Computed values

CaTi2O4-type Cr2MgO4
functional: r²SCANh
calculated band gap: 3.48 eV
experimental value: Cr2MgO4 (Fd-3m): optical gap 1.95 eV (nanostructure, diffuse reflectance)

Y3Ga5O12 [Ia-3d]
functional: r²SCAN0
calculated band gap: 6.67 eV
experimental value: band gap 6.6 eV (garnet, 298 K)

tetragonal ZnNd2BaO5 [I4/mcm]
functional: BLYP
lattice constant a: 6.909 Å
lattice constant c: 11.818 Å
experimental value: a = 6.775, c = 11.548 Å (diffraction)

NiSO4 [Cmcm]
functional: BLYP
volume: 11.6 Å³ per atom
experimental value: volume 10.68 Å³/atom (diffraction)